Simulation summary

At the r²SCAN level, NbFeNiGa [No. 119] (remark: With all its spins parallel, the crystal lies 26 meV per spin above this order in r2SCAN, which is far more than in the model. So its spins don't follow the model, and none of these values can be relied on) shows a mean Fe spin moment together with the spin it induces in its surroundings of 3.38 Bohr magnetons.
At the r2SCAN + SOC level, Hf$_6$MnTe$_2$ [No. 189] shows an orbital contribution to the Mn magnetic moment with spins oriented along the c axis of -0.008 Bohr magnetons and an orbital moment of Mn for a-axis magnetisation of -0.025 Bohr magnetons.
At the r2SCAN with HSE06 band edges level, Sn vacancy in rutile SnO2 [P42/mnm] (in the growth that favours it most) shows a defect formation energy of the +4 charge state for E$_F$ at the valence band edge of 5.74 eV.
According to r2SCAN + SOC, 3R-tantalum carbosulfide (remark: The undoped crystal's own electrons and holes change the coefficient by 10 μV/K or more up to 10²¹ per cm³ at 300 K, up to 10²¹ at 600 K and up to 10²¹ at 900 K, and the second set's often at heavier doping and lower temperature too. Those values, of which some even have their sign reversed, hang on the overlap, and on giving electrons and holes the same relaxation time. r2SCAN can close a real gap) has a Seebeck coefficient at zero doping and 300 K with 1/τ(E) ∝ DOS(E) of 6 uV/K, a Seebeck coefficient at zero doping and 600 K with 1/τ(E) ∝ DOS(E) of 3 uV/K and a Seebeck coefficient at zero doping and 900 K with 1/τ(E) ∝ DOS(E) of 1 uV/K.
At the MS2 level, Heusler Ni$_2$TiSn shows a V/N of 13.8 A^3/atom. In the lab, it shows a volume of 14.11 Å³/atom (diffraction).
At the r2SCAN + SOC level, positive charge carriers (holes) in NaNbSe$_2$ [No. 194] (remark: The undoped crystal's own electrons and holes change the coefficient by 10 μV/K or more up to 10¹⁸ per cm³ at 600 K and up to 10¹⁹ at 900 K, and the second set's often at heavier doping and lower temperature too. Those values hang on the gap, and on giving electrons and holes the same relaxation time. r2SCAN usually makes a gap too narrow. HSE06 gives these bands a gap of 0.97 eV) shows a peak τ-scaled power factor σS²/τ at 600 K under the constraint abs(S) ≥ 100 μV K⁻¹ of 24 ×10¹⁰ W/(m K² s).
According to r2SCAN with HSE06 band edges, substitutional F on the O site in double perovskite Ba$_2$MgMoO$_6$ (growth conditions most conducive to defect formation) (remark: further charges may be stable) has a defect formation energy of the 0 charge state for E$_F$ at the valence band edge of -0.03 eV.
At the r²SCAN level, BaSrBiMgO$_6$ [No. 216] shows a magnon stiffness of 763 meV Å² and an exchange stiffness A of 2.2 pJ/m.
According to r2SCAN + SOC, AgCrF$_4$ [No. 53] has a MAE/V of 0.014 MJ/m³ and an E$_{MAE}$ of 0.0068 meV per magnetic atom.
According to r²SCAN, Ba$_5$Mg$_2$In [No. 55] has a zz component of the Mg electric-field-gradient tensor in its principal axis system of 0.50 ×10²¹ V/m², a (V$_{xx}$ − V$_{yy}$)/V$_{zz}$ at the Mg site of 0.19, a magnitude of the Mg quadrupole coupling constant of 2.40 MHz, a highest nuclear quadrupole resonance frequency of magnesium of 0.716 MHz, a zz component of the In electric-field-gradient tensor in its principal axis system of 5.66 ×10²¹ V/m² and a (V$_{xx}$ − V$_{yy}$)/V$_{zz}$ at the In site of 0.02.
At the r²SCAN level, Li$_3$Zn$_2$SbO$_6$ [No. 12] shows an entropy of lattice vibrations at 50 K of 11 J/(mol K).
According to r2SCAN+rVV10, Au-197 Mossbauer data on C$_{24}$H$_{37}$AuCl$_4$O$_{10}$ [No. 2] has a gold quadrupole splitting Δ of 0.94 mm/s, a zz component of the Au electric-field-gradient tensor in its principal axis system of 8.28 ×10²¹ V/m² and a (V$_{xx}$ − V$_{yy}$)/V$_{zz}$ at the Au site of 0.65.
At the r²SCAN level, Ca2MnGaS5 [Cmc21] shows a square root of the per-axis mean-square displacement (MSD) of Ca at 0 K of 0.055 Å, a square root of the per-axis mean-square displacement (MSD) of Mn at 0 K of 0.047 Å, a square root of the per-axis mean-square displacement (MSD) of Ga at 0 K of 0.044 Å and a square root of the per-axis mean-square displacement (MSD) of S at 0 K of 0.053 Å.
According to r2SCAN with HSE06 band edges, F on O's site in fergusonite YNbO4 [C2/c] (site 8f at 0.16 0.29 0.66) (remark: further charges may be stable) has a classical energy barrier for hole capture by multiphonon emission at charge 0 of 2.98 eV.
At the r2SCAN + SOC level, LaCo$_2$Ni$_3$ [No. 65] shows an orbital moment of La for a-axis magnetisation of -0.016 Bohr magnetons and a μ$_{orb}$ of La (spins ∥ b) of -0.013 Bohr magnetons.
At the r2SCAN+rVV10 level, Au-197 Mossbauer data on RbAuH$_2$F$_8$ [No. 12] shows a gold quadrupole splitting Δ of 0.31 mm/s, a zz component of the Au electric-field-gradient tensor in its principal axis system of 2.73 ×10²¹ V/m² and a (V$_{xx}$ − V$_{yy}$)/V$_{zz}$ at the Au site of 0.59.
At the HSE level, Ba$_3$YRh$_2$O$_9$ [No. 164] shows a theoretical energy gap of 0.46 eV.
At the HSE level, Ti$_2$TaO$_6$ [No. 102] shows a theoretical minimum direct band gap of 1.73 eV.
At the r2SCAN + SOC level, MgMn2Ga2 [P4/mbm] shows an orbital contribution to the Mn magnetic moment with spins oriented along the c axis of 0.015 Bohr magnetons and an orbital moment of Mn for a-axis magnetisation of 0.017 Bohr magnetons.
According to HSE, Cs$_2$LiMnBr$_6$ [No. 164] has a theoretical energy gap of 0.19 eV.
According to r2SCAN + SOC, Ti$_6$FeP$_2$ [No. 189] has a MAE/V of 0.047 MJ/m³ and an E$_{MAE}$ of 0.0097 meV per magnetic atom.
According to r²SCAN, YZrAu [No. 11] has a zz component of the Au electric-field-gradient tensor in its principal axis system of 23.5 ×10²¹ V/m², a (V$_{xx}$ − V$_{yy}$)/V$_{zz}$ at the Au site of 0.20, a magnitude of the Au quadrupole coupling constant of 311 MHz and a highest nuclear quadrupole resonance frequency of gold of 157 MHz.
At the r²SCAN level, melilite-type distrontium magnesium disilicate (remark: signs depend on the cell's orientation) shows a SHG coefficient d$_{14}$ of -0.01 pm/V.
According to r2SCAN + SOC, trisodium arsenide [No. 194] (remark: The undoped crystal's own electrons and holes change the coefficient by 10 μV/K or more up to 10¹⁸ per cm³ at 600 K and up to 10¹⁹ at 900 K, and the second set's often at heavier doping and lower temperature too. Those values, of which some even have their sign reversed, hang on the gap, and on giving electrons and holes the same relaxation time. r2SCAN usually makes a gap too narrow. HSE06 gives these bands a gap of 0.66 eV) has an intrinsic Seebeck coefficient along the a axis at 300 K of -828 uV/K and a Seebeck tensor component S$_{cc}$ at 300 K without doping of -1007 uV/K.